HSE06 gives MgZrTeO6 (space group #149) (remark: without LO-TO splitting) a top optical phonon of 699 cm⁻¹.
r2SCAN predicts that KRhSSe (space group #160) (remark: without LO-TO splitting) has a top optical phonon of 300 cm⁻¹.
HISS predicts that CdFe2SiP (space group #107) (remark: without LO-TO splitting) has a top optical phonon of 438 cm⁻¹.
HSE06 gives AlB2-type zirconium diboride ((10-10) plane strained biaxially by -0.5%) (remark: without LO-TO splitting) a top optical phonon of 815 cm⁻¹.
r2SCAN gives BaSrZnB2O6 (space group #8) (remark: without LO-TO splitting) a top optical phonon of 1243 cm⁻¹.
SOGGA gives Na2GeN2 (space group #139) (remark: without LO-TO splitting) a top optical phonon of 955 cm⁻¹.
When GeSe (P63mc) is measured, the highest zone-centre phonon is 269 cm⁻¹ (gamma, hexagonal layered, Raman spectroscopy). rVV10 predicts that γ-germanium selenide (space group #186) (remark: without LO-TO splitting) has a top optical phonon of 240 cm⁻¹.
HSE06 gives WIn2BiO8 (space group #65) (remark: without LO-TO splitting) a top optical phonon of 834 cm⁻¹.